Q: What does r2SCAN+rVV10 give for Bi₂In₂Sn [P1̄, #2]?
A: The total magnetic moment per atom is 0.00 μB/atom.

Task: estimate the DFT-r2SCAN result for H₄Ti₂Zr [Fd3̄m, #227].
Answer: V/N 9.6 A^3/atom

Q: What does DFT-r2SCAN give for FInO [Fddd, #70]?
A: The V/N is 12.6 A^3/atom.
Measurements on FInO (Fddd) find a volume of 12.48 Å³/atom (diffraction).

Task: estimate the r2SCAN+U result for BCrO₄Pb [Pnma, #62].
Answer: formation energy -2.25 eV atom⁻¹

Q: What does r2SCAN+rVV10 give for the (111) surface of Cs3SbS3 [P213]?
A: The γ_surf is 0.29 J/m2.

Task: estimate the DFT-r2SCAN result for a (010) slab of C₄La₂Ru [Ibam, #72].
Answer: γ_surf 0.82 J/m2

Q: What does DFT-r2SCAN give for B₄Mn₃W [Pm, #6]?
A: The formation energy is -0.44 eV atom⁻¹.

Task: estimate the DFT-r2SCAN result for CoGaRuTi [F4̄3m, #216].
Answer: modulus of elasticity in shear 120 GPa and modulus of elasticity in tension 304 GPa